We ran EAM (force field) on orthorhombic Fe2CoCu [Pmmm] and found that its cell volume per atom is 11.7 A^3/atom.
We ran B3PW91 on trigonal ordered Ge0.75Si0.25 [P3m1] (-1.5% biaxial strain parallel to (0001)) and found that its computed Eg^dir is 1.322 eV.
When tetragonal ordered W0.75Mo0.25Se3 [P4] is calculated with PET-MAD-S 1.6+D3(BJ) (machine-learned potential), the cell volume per atom is 27.3 A^3/atom.
In experiments on YTaO4 (phase not stated), the density is 7.5 g/cm³ (Nb-activated phosphor). We ran DFT-PBEsol on YTaO4 [C2/m] and found that its calculated density is 6.114 g/cc, its average nearest-neighbor distance ⟨dNN⟩ is 1.971 angstrom, its lattice parameter a is 13.45 angstrom, its lattice parameter b is 3.964 angstrom, its c-axis lattice parameter is 7.093 angstrom and its ∠(a, c) of the conventional cell is 106.5 deg.
We ran DFT-PBE on tetragonal Ni2Cu3Al5 [P4/mmm] and found that its cell volume per atom is 12.8 A^3/atom.
We ran DFT-PBEsol on monoclinic TaNbO5 [P2/m] (remark: doubtful) and found that its direction-averaged hole mass mh (harmonic mean) is 5.027 m_0.
We ran revPBE on SiC [P3m1] (remark: doubtful: it includes the strain energy of another functional's geometry) and found that its ΔE relative to P63mc is 0.96 meV per atom.
Measurements on CuCr2S4 (Fd-3m) find a volume of 16.86 Å³/atom (diffraction). We ran SevenNet-0 (machine-learned potential) on cuprokalininite (copper thiochromite) (initial space group Fd-3m) and found that its cell volume per atom is 17.1 A^3/atom.
As measured, unstrained K2CaC2O6 (R-3m) has a volume of 13.80 Å³/atom (diffraction). When bütschliite K2CaC2O6 (-2% biaxial strain parallel to (10-10)) is calculated with MACE-MPA-0 (machine-learned potential), the cell volume per atom is 14.2 A^3/atom.
We ran PBE+D3(BJ) on rhombohedral Ca2P [R-3m] (-0.5% biaxial strain parallel to (0001)) and found that its cell volume per atom is 32.6 A^3/atom.
We ran DFT-PBEsol on Ge5Si11 [Pm] (+1% biaxial strain in the (001) plane) and found that its CBM effective mass is 0.27 m_0.
When InGa5Te6 [Cm] is calculated with PBE+D3(BJ), the enthalpy of formation is -0.29 eV per atom.
When cubic AuGa3 [Pm-3n] (under 2.5 GPa) is calculated with DFT-PBE, the computed VBM–CBM gap is 0.00 eV.
We ran DFT-PBEsol on monoclinic zirconium germanate (ZrGeO4) [P2_1/c] and found that its mean bond length between the Ge site and its 6 nearest neighbours is 1.922 angstrom.
When orthorhombic lead zirconate (PbZrO3) [Amm2] (+2.25% shear, axes [001] and [010]) is calculated with DFT-PBE, the average nearest-neighbor distance ⟨dNN⟩ is 2.111 angstrom, the shortest Pb–neighbor distance in the first coordination shell is 2.384 angstrom and the longest Pb bond length in the first coordination shell is 2.699 angstrom.
Experimentally, unstrained BaZrO3 (cubic perovskite, Pm-3m) has a highest zone-centre phonon of 520 cm⁻¹ (ceramic, IR spectroscopy). When cubic BaZrO3 [Pm-3m] (+2.4% uniaxial strain along [111]) is calculated with DFT-PBEsol (remark: without LO-TO splitting), the ω_max(Γ) is 498 cm-1.